Compound	Space group	System	Theory	Remark	Result	experiment
CoCuAl2	Fm-3m	-	PBEsol	-	density of states within about 0.2 eV of the Fermi level 0.511 states/eV per atom; mean Fermi velocity 5.562 10⁵ m/s; shear modulus (Hill average) 70.56 GPa; Young's modulus (Hill average) 184.7 GPa; elastic constant C11 202.8 GPa; elastic constant C12 139.8 GPa	-
yttrium thiophosphate	I-4	-	PBEsol	-	volume 22.1 Å³ per atom	YPS4 (I41/acd): volume 22.47 Å³/atom (diffraction)
AlWC2	P-6m2	-	r²SCAN	-	phonon-limited resistivity at 300 K 8.8 μΩ cm	-
Ga2PSb	P3m1	-	PBEsol	-	volume 24.2 Å³ per atom	-
Nb2WCN2	P3m1	-	r²SCAN	-	density of states within about 0.2 eV of the Fermi level 0.143 states/eV per atom; shear modulus (Hill average) 235.5 GPa; Young's modulus (Hill average) 576.2 GPa; elastic constant C11 626.3 GPa; elastic constant C12 231.0 GPa; elastic constant C13 147.8 GPa	-
HfSiC2	R3m	under biaxial strain of +1.2% in the (0001) plane	PBE	-	calculated band gap 1.30 eV	-
cubic dilithium sulfide	-	at a pressure of 15 GPa	PET-OMAD-S (machine-learned potential)	without LO-TO splitting	highest zone-center phonon 517 cm⁻¹	Li2S (Fm-3m) at ambient pressure: highest zone-centre phonon 373 cm⁻¹ (powder, Raman spectroscopy)
NbW2CN2	P-6m2	-	PBE	-	formation energy -0.57 eV per atom	-
rock-salt strontium monotelluride	-	under biaxial strain of +1.6% in the (001) plane	GLLB-SC	doubtful	electron effective mass 0.37 electron masses	-
Ca3PbTe4	Pm-3m	-	PBEsol	-	volume 32.1 Å³ per atom	-
carbon dioxide-V	-	-	PBEsol	-	shear modulus (Hill average) 127.0 GPa; Young's modulus (Hill average) 296.1 GPa; elastic constant C11 311.2 GPa; elastic constant C12 -21.58 GPa; elastic constant C13 122.3 GPa	CO2 (solid, Pa-3): Young's modulus 13.12 GPa (80 K)
wurtzite boron monophosphide	-	-	LDA	-	calculated band gap 0.79 eV	BP (F-43m): band gap 2.1 eV